Calculated properties

* inverse spinel magnesium thioindate (Imma, no. 74), on the r2SCAN structure: HSE06 with spin-orbit coupling theoretical lowest direct bandgap 1.98 eV
* Rb$_{3}$Ti$_{3}$O$_{20}$P$_{5}$ (Pca2$_{1}$, no. 29): r2SCANh theoretical lowest direct bandgap 4.07 eV [lab value: band gap 3.54 eV (orthorhombic, UV-Vis diffuse reflectance)]
* α-cobaltous iodide (P$\bar{3}$m1, no. 164): HSE06+D3 (remark: D3 may have made this false) theoretical lowest direct bandgap 2.65 eV
* InSb$_{2}$S$_{4}$Cl (C2/m, no. 12): BLYP (remark: it relaxed far from the starting structure) theoretical electronic band gap 1.51 eV [lab value: band gap 1.8 eV (UV-vis diffuse reflectance)]
* hexagonal Laves phase Os$_{2}$Y: r2SCANh length of lattice vector a 5.259 Å, lattice parameter c 8.904 Å [lab value: a = 5.307, c = 8.786 Å (MgZn2 type (C14))]
* elemental silicon-I: MS2 bulk modulus B 101 GPa [lab value: bulk modulus 97.88 GPa (diamond)]
* hexagonal WC (P-6m2): vdW-DF3-opt2 stiffness matrix element C33 962 GPa, stiffness matrix element C44 310 GPa, stiffness matrix element C66 238 GPa [lab value: C33 972 GPa (single crystal, ultrasonic pulse-echo), C44 328 GPa (single crystal)]
* wurtzite indium mononitride (P6$_{3}$mc, no. 186): vdW-DF2 formation energy from the elements 0.14 eV/atom [lab value: formation enthalpy -4.8 kcal/mol, or -0.104 eV/atom (298 K)]
* spinel zinc gallium oxide (Fd$\bar{3}$m, no. 227): revTPSS stiffness matrix element C33 248 GPa, stiffness matrix element C44 104 GPa, stiffness matrix element C66 104 GPa
* Cs2ZnSn3Se8 (P212121), on the r2SCAN+rVV10 structure: G0W0@r2SCAN, plus r2SCAN's shift by spin-orbit coupling theoretical electronic band gap 2.40 eV [lab value: band gap 2.12 eV (orthorhombic)]
* CsSCN (Pnma): PBE formation energy from the elements -0.46 eV/atom [lab value: formation enthalpy -50 kcal/mol (298 K, thiocyanate)]
* Ti2CS (P63/mmc): BLYP v$_{L}$ 8.46 km/s, transverse sound speed c$_{T}$ 5.15 km/s, T$_{Debye}$ 718 K [lab value: longitudinal speed of sound 8180 m/s (polycrystal), transverse speed of sound 5200 m/s (polycrystal), Debye temperature 611 K (211 MAX phase, calorimetric)]
* γ-copper monobromide (F$\bar{4}$3m, no. 216): PBE formation energy from the elements -0.24 eV/atom [lab value: formation enthalpy -104.6 kJ/mol (298 K)]
* Tl3PS4 (Pnma): B3LYP (remark: it relaxed far from the starting structure) volume per atom 32.6 Å^3/atom [lab value: volume 26.53 Å³/atom (diffraction)]
* cubic barium metastannate: r2SCAN, corrected for spin-orbit coupling formation energy from the elements -2.46 eV/atom
* Ta$_{2}$Mn$_{3}$O$_{8}$ (I4$_{1}$/a, no. 88): AM05 length of lattice vector a 11.196 Å, lattice parameter c 9.762 Å [lab value: a = 11.273 Å (tetragonal anion-deficient fluorite-related, 300 K, powder neutron diffraction)]
* celestine (SrSO4) (Pnma): PET-OMATPES (a learned potential that was trained on r2SCAN), at its own relaxed structure and not DFT's volume per atom 12.8 Å^3/atom [lab value: volume 12.78 Å³/atom (diffraction)]
* layered caesium antimony iodide: PBE0 theoretical electronic band gap 2.65 eV [lab value: band gap 1.95 eV (layered polymorph, powder, UV-vis reflectance)]
* CsCl-type ruthenium monoaluminide: PBE+D3 length of lattice vector a 2.973 Å [lab value: a = 2.992 Å (diffraction)]
* SrBi2Nb2O9 (Cmc21): r2SCAN0 formation energy from the elements -2.48 eV/atom
* hexagonal cadmium(II) selenide: r²SCAN theoretical lowest direct bandgap 1.08 eV [lab value: band gap 1.7 eV (300 K)]
* perovskite potassium trifluoromagnesate: optB88-vdW (remark: without LO-TO splitting) highest phonon wavenumber at q = 0 (without LO–TO splitting) 465 cm-1 [lab value: highest zone-centre phonon 456.7 cm⁻¹ (single crystal, infrared reflectivity at room temperature)]
* ZnWO4 (P2/c): r2SCAN+D3 (remark: the highest of several in any direction) Γ-point LO phonon wavenumber 901 cm-1
* magnesium tetraboride (Pnma, no. 62): B3LYP theoretical lowest direct bandgap 1.43 eV